{"formula": "TiRuHfSi2", "sg": "#119", "xc": "MACE-MPA-0 (machine-learned potential)", "lowest optical-branch frequency at the BZ center (negative for an imaginary mode) [cm^-1]": 64.46}
{"formula": "wolframite-type MgMoO4", "sg": "P2/c", "case": "at 2 GPa", "xc": "r2SCAN+D3(BJ)", "lowest optical-branch frequency at the BZ center (negative for an imaginary mode) [cm^-1]": 119.8, "average high-frequency dielectric constant": 4.534, "direction-averaged n(0)": 2.129, "expt.": "MgMoO4 (C2/m) at ambient pressure: refractive index = 1.84 (powder, at 589 nm, greatest principal value, grain immersion in white light)"}
{"formula": "CdI2-type HfSe2", "case": "+0.5% axial strain in the [0001] direction", "xc": "rev-vdW-DF2", "lowest optical-branch frequency at the BZ center (negative for an imaginary mode) [cm^-1]": 93.57, "orientation-averaged phonon thermal conductivity at 300 K [W/m-K]": 8.116, "κ_ph(300 K) perpendicular to the c axis [W/m-K]": 11.02, "c-axis lattice thermal conductivity at 300 K [W/m-K]": 2.313, "average lattice thermal conductivity of the isotopically pure crystal at 300 K [W/m-K]": 8.195}
{"formula": "Au2HfCl2Br4", "sg": "C2/m", "xc": "DFT (PBEsol)", "lowest optical-branch frequency at the BZ center (negative for an imaginary mode) [cm^-1]": -29.78, "average high-frequency dielectric constant": 4.124, "direction-averaged n(0)": 2.031}
{"formula": "Cd3MgSeTe3", "sg": "#160", "case": "[11-20], [0001] shear strain component = +2.4%", "xc": "PET-OMat-S (machine-learned potential)", "lowest optical-branch frequency at the BZ center (negative for an imaginary mode) [cm^-1]": 23.69}
{"formula": "ZnSn2HgSe4", "sg": "#12", "xc": "SevenNet-l3i5 (machine-learned potential)", "remark": "doubtful: it relaxed to a cell whose proportions differ from the given one's by over 8%", "lowest optical-branch frequency at the BZ center (negative for an imaginary mode) [cm^-1]": -65.24}
{"formula": "Zr2HfGeC4", "sg": "#156", "xc": "PET-OMAD-S (machine-learned potential)", "lowest optical-branch frequency at the BZ center (negative for an imaginary mode) [cm^-1]": 51.96, "orientation-averaged phonon thermal conductivity at 300 K [W/m-K]": 29.95, "κ_ph(300 K) perpendicular to the c axis [W/m-K]": 37.73, "c-axis lattice thermal conductivity at 300 K [W/m-K]": 14.41, "average lattice thermal conductivity of the isotopically pure crystal at 300 K [W/m-K]": 34.37}
{"formula": "Cd2Mg2STe3", "sg": "#25", "xc": "DFT (PBEsol)", "lowest optical-branch frequency at the BZ center (negative for an imaginary mode) [cm^-1]": 35.46}
{"formula": "Co2La2GeSi", "sg": "#99", "xc": "MACE-MPA-0 (machine-learned potential)", "lowest optical-branch frequency at the BZ center (negative for an imaginary mode) [cm^-1]": 82.69}
{"formula": "Ti2Si3C5", "sg": "#156", "xc": "PET-MAD-S 1.6 (machine-learned potential)", "lowest optical-branch frequency at the BZ center (negative for an imaginary mode) [cm^-1]": 105.8, "orientation-averaged phonon thermal conductivity at 300 K [W/m-K]": 110.5, "κ_ph(300 K) perpendicular to the c axis [W/m-K]": 141.3, "c-axis lattice thermal conductivity at 300 K [W/m-K]": 48.91, "average lattice thermal conductivity of the isotopically pure crystal at 300 K [W/m-K]": 126.3}
{"formula": "AgLiPd6Pt4", "sg": "#139", "xc": "DFT (PBEsol)", "lowest optical-branch frequency at the BZ center (negative for an imaginary mode) [cm^-1]": 57.20}
{"formula": "SnMn2Se4", "sg": "#65", "xc": "MACE-MPA-0 (machine-learned potential)", "lowest optical-branch frequency at the BZ center (negative for an imaginary mode) [cm^-1]": 56.49}
{"formula": "AlCu7", "sg": "#225", "xc": "DFT (PBEsol)", "lowest optical-branch frequency at the BZ center (negative for an imaginary mode) [cm^-1]": 109.7}
{"formula": "chalcopyrite AlAgS2", "case": "+1% axial strain in the [001] direction", "xc": "DFT (PBEsol)", "lowest optical-branch frequency at the BZ center (negative for an imaginary mode) [cm^-1]": 35.90, "average high-frequency dielectric constant": 6.146, "direction-averaged n(0)": 2.479, "optical birefringence (extraordinary minus ordinary)": -0.058, "expt.": "unstrained AlAgS2 (chalcopyrite, I-42d): refractive index = 2.3"}
{"formula": "WTa5", "sg": "#164", "case": "P = 8 GPa", "xc": "DFT (PBEsol)", "lowest optical-branch frequency at the BZ center (negative for an imaginary mode) [cm^-1]": 109.2}
{"formula": "Nb3Ta2Ti", "sg": "#123", "case": "+3% axial strain in the [110] direction", "xc": "HSE06 hybrid DFT", "lowest optical-branch frequency at the BZ center (negative for an imaginary mode) [cm^-1]": 28.34}
{"formula": "Ba4Y3LuO10", "sg": "Cm", "case": "-1% biaxial strain in the (010) plane", "xc": "DFT (PBEsol)", "lowest optical-branch frequency at the BZ center (negative for an imaginary mode) [cm^-1]": 65.03, "average high-frequency dielectric constant": 4.093, "direction-averaged n(0)": 2.023}
{"formula": "Zn6CuMn", "sg": "#123", "case": "+2% (001) biaxial strain, out-of-plane dimension fixed", "xc": "HSE06 hybrid DFT", "lowest optical-branch frequency at the BZ center (negative for an imaginary mode) [cm^-1]": 56.03}
{"formula": "AlIn3NP3", "sg": "#8", "xc": "GFN1-xTB (tight binding)", "lowest optical-branch frequency at the BZ center (negative for an imaginary mode) [cm^-1]": 42.08}
{"formula": "Al3Ni", "sg": "#12", "case": "uniaxially strained by +2% along [100], zero transverse strain", "xc": "r2SCAN meta-GGA", "lowest optical-branch frequency at the BZ center (negative for an imaginary mode) [cm^-1]": 97.11}
{"formula": "MoGeC2", "sg": "#156", "xc": "DFT (PBEsol)", "lowest optical-branch frequency at the BZ center (negative for an imaginary mode) [cm^-1]": 77.58}
{"formula": "Na2TeI6", "sg": "#162", "case": "cell parameters taken from Ag2TeI6", "xc": "optB88-vdW", "lowest optical-branch frequency at the BZ center (negative for an imaginary mode) [cm^-1]": 28.96}
{"formula": "SrZnSi", "sg": "P63/mmc", "xc": "MACE-MPA-0 (machine-learned potential)", "lowest optical-branch frequency at the BZ center (negative for an imaginary mode) [cm^-1]": 80.50}
{"formula": "Ar", "sg": "#223", "case": "P = 3 GPa", "xc": "vdW-DF2", "remark": "doubtful: the pseudopotential, basis or grid may have caused an error", "lowest optical-branch frequency at the BZ center (negative for an imaginary mode) [cm^-1]": -44.43}